At the PET-MAD-S 1.6 (machine-learned potential) level, ScGa2In3N6 [Cm] shows an E_form of -0.56 eV atom⁻¹.
At the PET-OMat-S (machine-learned potential) level, GaSc4Y2N7 [R3m] shows an E_form of -1.59 eV atom⁻¹.
At the r2SCAN meta-GGA level, hafnium zirconate (HfZrO4) [P21212] shows an E_form of -3.83 eV atom⁻¹.
At the DFT (PBEsol) level, HgCdS2 [P3m1] (P3m1 configuration, 33% heteroatomic pairs) shows an E_form of -0.43 eV atom⁻¹.
At the vdW-DF-C09 level, AuLa [Pm-3m] shows an E_form of -0.66 eV atom⁻¹.
According to DFT (PBEsol), Cd4SSeTe2 [Pm] has an E_form of -0.46 eV atom⁻¹.
According to PET-OMat-S (machine-learned potential), GaTlSeTe [R3m] (remark: doubtful: it includes the strain energy of another functional's geometry) has an E_form of -0.22 eV atom⁻¹.
According to PBE+D3(BJ), Hf4Se5Te3 [Cm] (Cm configuration, 46% heteroatomic pairs) has an E_form of -1.13 eV atom⁻¹.
At the MS2 level, In3AlAs4 [P3m1] (remark: doubtful: it includes the strain energy of another functional's geometry) shows an E_form of -0.30 eV atom⁻¹.
At the SevenNet-l3i5+D3(BJ) (machine-learned potential) level, PBr3 [P63] shows an E_form of -0.58 eV atom⁻¹.
At the PET-OMAD-S (machine-learned potential) level, HgBa2H6 [I4/mmm] shows an E_form of -0.33 eV atom⁻¹.
According to r2SCAN meta-GGA, CoTiLa2O6 [Fm-3m] (remark: doubtful: it includes the strain energy of another functional's geometry) has an E_form of -3.11 eV atom⁻¹.
At the r2SCAN+rVV10 level, Ag2BrI [R3m] (remark: doubtful: it includes the strain energy of another functional's geometry) shows an E_form of -0.47 eV atom⁻¹.
According to r2SCAN meta-GGA, ditin trioxide (Sn2O3) [P21/c] has an E_form of -1.59 eV atom⁻¹.
According to DFT (PBEsol), Sn2BiKO6 [P4/mmm] has an E_form of -1.56 eV atom⁻¹.
At the rSCAN level, titania (TiO2) [P3121] shows an E_form of -3.18 eV atom⁻¹. In the lab, TiO2 (tetragonal (γ)) shows a formation enthalpy of -944 kJ/mol (298 K).
At the WC level, Li7AgO4 [P2/m] shows an E_form of -1.43 eV atom⁻¹.
According to DFT-LDA, GeBi3SbSe7 [P3m1] has an E_form of -0.32 eV atom⁻¹.
According to PET-OMat-S (machine-learned potential), HgNi4Ge [P-6m2] has an E_form of 0.05 eV atom⁻¹.
According to vdW-DF-C09, potassium niobium oxide (KNbO3) [C2/m] (remark: doubtful: it includes the strain energy of another functional's geometry) has an E_form of -2.71 eV atom⁻¹. In experiments on KNbO3 (orthorhombic perovskite, Amm2), the formation enthalpy is -1336 kJ/mol (powder, 298 K, oxide melt solution calorimetry with thermochemical cycle).
At the PET-MAD-S 1.6 (machine-learned potential) level, rock-salt aluminium nitride shows an E_form of -1.49 eV atom⁻¹. Measurements on AlN (hexagonal, P63mc) find a formation enthalpy of -318 kJ/mol (298.15 K).
At the DFT (PBE) level, wurtzite carborundum (hexagonal wurtzite as starting point) shows an E_form of -0.27 eV atom⁻¹. In the lab, SiC (cubic, beta, F-43m) shows a formation enthalpy of -65.3 kJ/mol, or -0.338 eV/atom (298.15 K).
According to DFT (PBEsol), Al2NP [P3m1] has an E_form of -0.71 eV atom⁻¹.
According to DFT-LDA, Ga2In2As3Sb [P3m1] (remark: doubtful: it includes the strain energy of another functional's geometry) has an E_form of -0.14 eV atom⁻¹.